Computed values

[DFT-PBEsol] ZrMgN2 (R-3m) (remark: doubtful: it includes the strain energy of another functional's geometry): formation energy from the elements = -1.73 eV/atom
[PET-OMAD-S (machine-learned potential)] MoGe (P213): formation energy from the elements = -0.21 eV/atom
[PET-OMat-S+D3(BJ) (machine-learned potential)] InGaSe2 (P3m1): formation energy from the elements = -0.50 eV/atom
[DFT (LDA)] ordered ZnSn0.5Ge0.5O3 (R3) (remark: doubtful: it includes the strain energy of another functional's geometry): formation energy from the elements = -1.86 eV/atom
[RPBE] AlGaO3 (R-3) (remark: doubtful: it includes the strain energy of another functional's geometry): formation energy from the elements = -2.17 eV/atom
[DFT-PBEsol] C14 SrMg2 (P63/mmc): formation energy from the elements = -0.10 eV/atom; vs observed: formation enthalpy -21.4 kJ/mol
[DFT-PBE] BiNiPdSb (P3m1): formation energy from the elements = -0.24 eV/atom
[optB86b-vdW] AgSn2 (Fm-3m) (remark: doubtful: it includes the strain energy of another functional's geometry): formation energy from the elements = 0.02 eV/atom
[DFT (LDA)] ordered Hf0.25Zr0.5Ti0.25Si0.75Ge0.25 (Pm) (remark: doubtful: it includes the strain energy of another functional's geometry): formation energy from the elements = -0.88 eV/atom
[DFT-PBE] CsCl-type CsAu (Pm-3m): formation energy from the elements = -0.33 eV/atom
[SevenNet-l3i5 (machine-learned potential)] ordered ZrSn0.5Ge0.5O4 (P2/m): formation energy from the elements = -2.42 eV/atom
[SCAN] Sc2Ge2SeS4 (P3m1) (remark: doubtful: it includes the strain energy of another functional's geometry): formation energy from the elements = -1.20 eV/atom